Computed values

Compound	Symmetry	Case	lab value	Functional	Remark	Result
InGaS2	P6_3mc	2D form, 1-layer	-	PBE+D3(BJ)	-	cleavage energy 0.29 J/m²
MgCd2ZnS2O2	Amm2	neutral Zn interstitial, 32-atom cell, from the pure elements	-	PW91	doubtful: it includes the strain energy of another functional's geometry	formation energy 1.85 eV
CdBe4S3Se2	R3m	(11-20) surface, 7.2 Å thick film	-	r²SCAN+D4	-	electron affinity 3.12 eV
LaRhSi3	I4mm	(100) surface, 6.4 Å film	-	GGA-PBE	-	work function 3.98 eV
K4Mg3NiF12	Im-3m	-	-	GGA-PBEsol	-	largest spin moment on one atom 1.707 μB; energy of mixing from KNiF3 and KMgF3 in the Pm-3m structure -4.474 meV/atom
HfNbS4	P2/m	-	-	PBE+D3(BJ)	-	formation energy -1.39 eV per atom
Rh3Co2Ru7	P-62m	-	-	SevenNet-0 (machine-learned potential)	-	formation energy 0.11 eV per atom
delta′-niobium(III) nitride	P6_3/mmc	(11-20) surface, 4.5 Å thick film	-	GGA-PBE	-	density of states within about 0.2 eV of the Fermi level 0.750 states/eV per atom
L10 PdNi	-	-	-	RPBE	-	elastic constant C12 96.86 GPa; elastic constant C13 136.8 GPa; elastic constant C33 199.2 GPa; elastic constant C44 97.07 GPa; largest spin moment on one atom 0.849 μB; Poisson's ratio (Hill average) 0.321
Pb6S3Se2Te	C2/m	-	-	GGA-PBEsol	doubtful: the gap is so narrow that the bands may be inverted	hole mass (harmonic mean over directions) 0.099 m_e
Tl3Al3Se5Te	Cm	-	-	HSE06@PBE	-	calculated band gap 1.34 eV
Cu2TlTe2	I4/mmm	(100) surface, 7.8 Å thick film	-	LDA	-	density of states within about 0.2 eV of the Fermi level 0.528 states/eV per atom
ditantalum pentoxide (Ta2O5)	Pmmn	(010) surface, 19.5 Å thick film	bulk Ta2O5 (phase not stated): band gap = 3.85 eV (crystalline)	GGA-PBE	-	calculated band gap 0.85 eV
B6P	R-3m	neutral B interstitial, 28-atom cell	undoped B6P (boron carbide type, R-3m): band gap = 3.3 eV (300 K, indirect, E perpendicular to c, optical absorption)	GGA-PBE	-	calculated widest gap near the Fermi level 0.749 eV; calculated gap between filled and empty levels 0.000 eV
WMoS4	P-6m2	Cr-for-W substitution (CrW), 1/4 substitution	-	r²SCAN+D3(BJ)	doubtful	lattice constant a 3.156 Å; lattice constant c 12.32 Å; mean distance from the doped site to its 6 nearest neighbours 2.330 Å; change in volume per atom -1.144 %
Ag3Cr3SeS2Te3	Cm	-	-	GGA-PBEsol	-	magnetic moment 0.76 μB per atom
GaBSb2	R3m	(11-20) surface, 6.0 Å thick film	-	GGA-PBEsol	-	surface energy 0.47 J/m²
Hf3Zr2N5	C2/m	-	-	GGA-PBE	-	formation energy -1.77 eV per atom
HfTiN	Cmmm	(100) surface, 13.9 Å thick film	-	MACE-MPA-0 (machine-learned potential)	-	surface energy 1.90 J/m²
Mg5ZnO6	C2/m	In-for-Mg substitution (InMg) (site 3 of 3), 1/10 substitution	-	PET-OMAD-S+D3(BJ) (machine-learned potential)	-	substitution energy 5.05 eV
Sc2YInAl2N6	P1	neutral In-on-Sc antisite (site 1 of 2), 36-atom cell, from the pure elements	-	GGA-PBE	-	formation energy 3.64 eV
LuNiZnIn	F-43m	-	-	GGA-PBEsol	without LO-TO splitting	highest zone-center phonon 174 cm⁻¹
FeCo2Ni	P4/mmm	-	-	MEAM (force field)	-	elastic constant C44 157.8 GPa
marcasite FeTe2	Pnnm	(010) surface, 9.2 Å film	-	PW91	doubtful	work function 4.59 eV
α-quartz SiO2	P3221	-	volume = 12.58 Å³/atom (298 K, diffraction)	GGA-PBEsol	-	volume 12.9 Å³ per atom
SnSSe	P63mc	Sb substituting for Se, under +1.6% of biaxial strain in the (0001) plane (on the ordered crystal's own axes), 1 in 8	-	PBE+D3(BJ)	-	lattice constant a 3.814 Å; lattice constant c 11.39 Å; mean distance from the doped site to its 3 nearest neighbours 2.697 Å; change in volume per atom -1.289 %
MoGeSi	I4mm	-	-	GGA-PBEsol	-	volume 14.0 Å³ per atom
PbGeBr2I2	P2/m	sheet, 2 layers	-	rVV10	-	ionization energy 6.41 eV
MgZnO2	R3m	Y-for-Mg substitution (YMg) (site 1 of 2), 1/8 substitution	-	GGA-PBEsol	-	lattice constant a 3.280 Å; lattice constant c 31.71 Å; mean distance from the doped site to its 4 nearest neighbours 2.122 Å; change in volume per atom 3.696 %
Ta2WPtSi2Ge2	Pm	-	-	revPBE	-	calculated band gap 0.00 eV
ScTaReZn	F-43m	neutral Zn vacancy (VZn), 32-atom simulation cell	-	GGA-PBEsol	-	mean outward shift of the defect site's first shell of neighbours -0.094 Å; largest shift of a host atom 0.131 Å
AlGaSb2	P-4m2	-	-	GGA-PBE	-	volume 30.1 Å³ per atom